First-principles data

According to WC, L12 Pt3Cr in Pm-3m, cubic (ε_biax = +3% in the (110) plane) has a net moment of 0.68 μB per atom. Measurements on Pt3Cr (Pm-3m) find a net moment of 0.63 μB/atom (from the magnetisation, on an annealed alloy).

According to MACE-MPA-0+D3(BJ) (machine-learned potential), trigonal AlGa7Te3Se5 in P3m1, trigonal (ε_biax = +0.75% in the (0001) plane) has an energy relative to the unstrained cell of 0.774 meV/atom and a mean in-plane stress, positive in tension of 0.621 GPa.

At the DFT (PBEsol) level, trigonal Ga4NP3 in P3m1, trigonal (uniaxially strained by -1% along [1-100]) shows a volume of 17.8 Å³ per atom.

At the PET-MAD-S 1.6+D3(BJ) (machine-learned potential) level, C2H5F6N2Bi in P21/c (remark: without LO-TO splitting) shows a top optical phonon of 3404 cm⁻¹.

At the hybrid DFT (HSE06) level, tetragonal Pd3PtFe4 in P4/mmm, tetragonal (at the lattice parameters of Fe4CoPd3) shows a calculated band gap of 0.00 eV.

According to MACE-MPA-0 (machine-learned potential), rhombohedral Bi6O8Se in R-3, rhombohedral has a volume of 19.3 Å³ per atom.

At the hybrid DFT (HSE06) level, monoclinic InAl3La4 in C2/m, monoclinic shows a bulk modulus of 55 GPa.

At the DFT (PBEsol) level, spinel Fe2CoO4 in Fd-3m, cubic (pressure: 6 GPa) (remark: doubtful) shows a volume of 9.0 Å³ per atom.

According to DFT (r2SCAN), rhombohedral Al4CdP4Te in R3m, rhombohedral has a hole mass (harmonic mean over directions) of 0.408 m_e.

According to PET-OMAD-S (machine-learned potential), Sc2Ni2Se7 in Fd-3m (remark: without LO-TO splitting) has a top optical phonon of 283 cm⁻¹.

At the rVV10 level, β-oxygen (O) (ε_biax = +1% in the (0001) plane) (remark: doubtful: two programs disagree under rVV10) shows a volume of 18.0 Å³ per atom.

According to r²SCAN+rVV10, trigonal ReW2Te4Se2 in P3m1, trigonal has a calculated band gap of 0.00 eV.